RuIr [P-6m2]; SCAN; heat of formation: 0.0 eV per atom
PdPt2Co3O6 [C2/m], at 8 GPa; LDA; mean density of states in a window of roughly ±0.4 eV centred on EF: 0.292 states/eV per atom
Na5CoSO2 [P4/mmm], biaxial ε∥ = -1%, (001) plane; PBE; minimum optical phonon frequency ω_min at the Γ point (imaginary modes negative): 80.48 cm-1
WAs2 [I4/mmm]; r2SCAN (remark: doubtful: it includes the strain energy of another functional's geometry); heat of formation: 0.3 eV per atom
Sc3SnGe [Pm-3m]; PET-OMat-S (machine-learned potential); longitudinal sound speed in the polycrystalline material: 5.127 km/s; transverse sound velocity vt of the polycrystalline aggregate: 2.946 km/s; θD from elastic constants: 331.6 K
BO2N, freestanding sheet, in-plane uniaxial ε = +1%, ⊥ shortest lattice translation; PBEsol; E_strain: 0.454 meV per atom; uniaxial membrane stress (negative in compression): 1.323 N/m
ordered W0.5Mo0.5Te2 [C2/m], +1.5% axial strain along [010] at fixed cross-section; rev-vdW-DF2; mh* (harmonic average over directions): 1.424 m_0; E_strain: 2.114 meV per atom; uniaxial stress (tension positive): 1.826 GPa
MgSiN2 (magnesium silicon nitride) [P3m1], (0001) in-plane biaxial strain of +1.5%, no out-of-plane cell relaxation; GW (G0W0 from PBE); calculated energy band gap: 2.5 eV [experimental value: unstrained MgSiN2 (wurtzite-type superstructure, orthorhombic, Pna21): band gap = 5.6 eV (powder, X-ray absorption and emission spectroscopy)]
VMoN2 [P-6m2], biaxial ε∥ = +1%, (0001) plane; PBEsol (remark: without LO-TO splitting); highest Γ-point phonon frequency: 633 cm-1
Y2O3 [R-3c], -0.8% biaxial strain in the (11-20) plane; PET-OMat-S (machine-learned potential); E_strain: 1.260 meV per atom; mean in-plane stress σ∥ (positive = tensile): -1.807 GPa
NiMn [P4/mmm]; r2SCAN; mean density of states in a window of roughly ±0.4 eV centred on EF: 0.592 states/eV per atom; highest zone-center phonon frequency of the computed cell: 264.7 cm-1; highest spin moment of any atom: 3.620 Bohr magnetons
CuNbO3 [R-3c], uniaxial [11-20] strain of -3%; PBE; E_strain: 3.762 meV per atom; uniaxial stress (tension positive): -3.506 GPa